Calculated properties

Within SCAN, filled skutterudite CaFe₄Sb₁₂ (ferromagnetic order) is found to have a net magnetic moment μ of 0.12 μ_B/atom.
Within HSE06 hybrid DFT, Ag2CoSnS4 in I-4 (+1% biaxial strain in the (001) plane) is found to have a theoretical band gap E_g of 2.02 eV.
KH2PO4 in Fdd2 was studied in r2SCAN meta-GGA, where its ΔE_f equals -2.00 eV/atom. When KH2PO4 (I-42d) is measured, the formation enthalpy is -1568.3 kJ/mol (298 K).
TiMoS2Te2 in P-6m2 was studied in DFT-LDA (remark: doubtful: it includes the strain energy of another functional's geometry), where its ΔE_f equals -0.80 eV/atom.
Within r²SCANh, scheelite AsErO₄ is found to have a cell volume per atom of 11.4 Å^3/atom.
MoNbV₈ in C2/m, #12 was studied in HISS, where its density of states N(E) averaged over approximately E_F ± 0.2 eV equals 0.961 states/eV per atom.
Within HSE06 hybrid DFT, Ru₂V₃ in C2/c, #15 (fixed V₃Co₂ cell) is found to have a theoretical band gap E_g of 0.00 eV.
Within DFT (PBEsol), CrAs2 in Pnnm (spins 90° spiral) is found to have an average nearest-neighbor distance ⟨d_NN⟩ of 2.444 angstrom.
Within vdW-DF2, Co₂FeGa₃ in P4/mmm, #123 (remark: doubtful: the cell isn't fully relaxed) is found to have a net magnetic moment μ of 0.09 μ_B/atom.
Within MS-PBEl, Al₃InN₃P in Cm, #8 is found to have a density of states N(E) averaged over approximately E_F ± 0.2 eV of 0.069 states/eV per atom.
TaNbSn4 in I422 (+1.5% biaxial strain in the (110) plane) was studied in SevenNet-l3i5 (machine-learned potential), where its E(ε) − E(0) equals 4.980 meV per atom and its average of the two in-plane principal stresses (tension taken as positive) equals 2.284 GPa.
Within DFT (PBEsol), CrSi in P213 (-4.5% uniaxial strain along [110]) is found to have a cell volume per atom of 11.5 Å^3/atom. Experiment gives unstrained CrSi (P213) a volume of 12.33 Å³/atom (diffraction).
rock-salt BaO (applied [001]–[110] shear of +3%) was studied in DFT-LDA, where its theoretical band gap E_g equals 1.76 eV. As measured, unstrained BaO (Fm-3m) has a band gap of 3.8 eV.
Within r²SCAN+rVV10, SnNS3 in R-3 (-2.4% uniaxial strain along [11-20]) is found to have a cell volume per atom of 20.0 Å^3/atom.
Al₂AsGe₂PSr₄ in Pm, #6 was studied in DFT-LDA (remark: doubtful: it includes the strain energy of another functional's geometry), where its ΔE_f equals -0.72 eV/atom.
Within mTASK, C₁₆H₁₆N₂Te₄ in P-1, #2 is found to have a theoretical minimum direct band gap of 0.947 eV.